Crystal & Symmetry & Case & lab value & Method & Remark & Refractive index & Birefringence \\
\hline
ZrSe$_{3}$ (zirconium triselenide) & P2$_{1}$/m, No. 11 & - & - & HSE & of the electrons alone, at long wavelengths & 2.73 & 0.812 \\
cubic silver(I) molybdate & - & - & - & r²SCAN & of the electrons alone, at long wavelengths & 2.19 & 0.000 \\
dolomite CaMg(CO3)2 & R-3 & - & refractive index 1.6 (dolomite, powder, at 589 nm, average over orientations), size of the birefringence 0.179 (dolomite, single crystal, at 589 nm, maximum birefringence) & r²SCAN & of the electrons alone, at long wavelengths & 1.63 & 0.172 \\
gamma-silver(I) iodide & - & - & refractive index 2.22 (sphalerite, at 589 nm); AgI (iodyrite, P63mc): size of the birefringence 0.01 (single crystal, at 589 nm) & HSE & of the electrons alone, at long wavelengths & 2.07 & 0.000 \\
BaSm$_{2}$ZnO$_{5}$ & Pnma, No. 62 & - & - & RPBE & of the electrons alone, at long wavelengths & 2.15 & 0.0334 \\
Sr$_{2}$InNbO$_{6}$ & P2$_{1}$/c, No. 14 & - & - & r²SCAN+D3 & of the electrons alone, at long wavelengths & 2.08 & 0.00937 \\
Ba2TbNbO6 & I4/m & on the r2SCAN+rVV10 structure & - & r²SCAN & of the electrons alone, at long wavelengths & 2.12 & 0.0150 \\
Na$_{2}$WO$_{4}$ (disodium tungstate) & Fd-3m, No. 227 & r2SCAN-D4 optimized structure & refractive index 1.679 (powder, at 589 nm, grain immersion) & r²SCAN & of the electrons alone, at long wavelengths & 1.66 & 0.000 \\
Sr$_{2}$CuO$_{2}$Cl$_{2}$ (strontium copper oxychloride) & I4/mmm, No. 139 & r²SCAN-relaxed geometry & - & r²SCAN with independent particles and r²SCAN's gap & at long wavelengths & 2.32 & 0.566 \\
wolframite-type manganese molybdate & - & - & MnMoO4 (C2/m): refractive index 2.11 (mean index, strongly birefringent) & HSE06+D3 & D3 may have made this false; of the electrons alone, at long wavelengths & 2.33 & 0.216 \\
rock salt sodium fluoride & - & r²SCAN-relaxed geometry & refractive index 1.32 (visible spectrum) & r²SCAN with independent particles and r²SCAN's gap, at long wavelengths & - & 1.35 & 0.000 \\
cubic double perovskite barium zinc tungstate & - & - & - & PBE0 & of the electrons alone, at long wavelengths & 2.07 & 0.000 \\
fluorite-type strontium chloride & - & based on the r²SCAN-rVV10 crystal structure & refractive index 1.6 & HSE & on the structure from r²SCAN+rVV10, of the electrons alone, at long wavelengths & 1.66 & 0.000 \\
BaTe4O9 & C2/c & - & - & PBE0 & of the electrons alone, at long wavelengths & 1.94 & 0.178 \\
SrGa2S4 & Fddd & - & - & revPBE & of the electrons alone, at long wavelengths & 2.24 & 0.254 \\
perovskite KMgF3 & Pm-3m & on the r2SCAN+D4 structure & refractive index 1.404 (powder, at 589 nm, grain immersion) & r²SCAN & of the electrons alone, at long wavelengths & 1.42 & 0.000 \\
Sr2CuO2Br2 & I4/mmm & on the r2SCAN+rVV10 structure & - & HSE & on the structure from r²SCAN+rVV10, of the electrons alone, at long wavelengths & 1.99 & 0.122 \\
wulfenite (lead(II) molybdate) & - & - & refractive index 2.402 (wulfenite, tetragonal, at 671 nm), size of the birefringence 0.122 (wulfenite, at 589 nm) & B3LYP & of the electrons alone, at long wavelengths & 2.10 & 0.0697 \\
α-germanium monoselenide & Pnma, No. 62 & based on the r²SCAN-rVV10 crystal structure & refractive index 4.25 (at 589 nm) & r²SCAN+rVV10 with independent particles and G0W0's gap & at long wavelengths & 3.45 & 0.0918 \\
stolzite (PWO) & - & - & refractive index 2.269 (stolzite, at 589 nm), size of the birefringence 0.08 (stolzite, at 589 nm) & GGA-PBE & of the electrons alone, at long wavelengths & 2.17 & 0.0638 \\
KTP-type rubidium titanyl arsenate & - & - & refractive index 1.8456 (single crystal, at 587.56 nm, middle principal value, 293 K), size of the birefringence 0.0782 (at 1064 nm) & HSE & of the electrons alone, at long wavelengths & 1.80 & 0.0755 \\
Sr$_{2}$Nb$_{2}$O$_{7}$ (strontium pyroniobate) & Cmc2$_{1}$, No. 36 & - & refractive index 2.17 (at 589 nm, greatest principal value) & BLYP & of the electrons alone, at long wavelengths & 2.12 & 0.159 \\
fluorite cadmium(II) fluoride & - & r²SCAN-relaxed geometry & refractive index 1.55 (at 589 nm) & r²SCAN with independent particles and r²SCAN's gap, at long wavelengths & - & 1.64 & 0.000 \\
(NH$_{4}$)$_{6}$Sb$_{4}$(SO$_{4}$)$_{3}$F$_{12}$ & P3, No. 143 & - & - & HSE & of the electrons alone, at long wavelengths & 1.53 & 0.00812 \\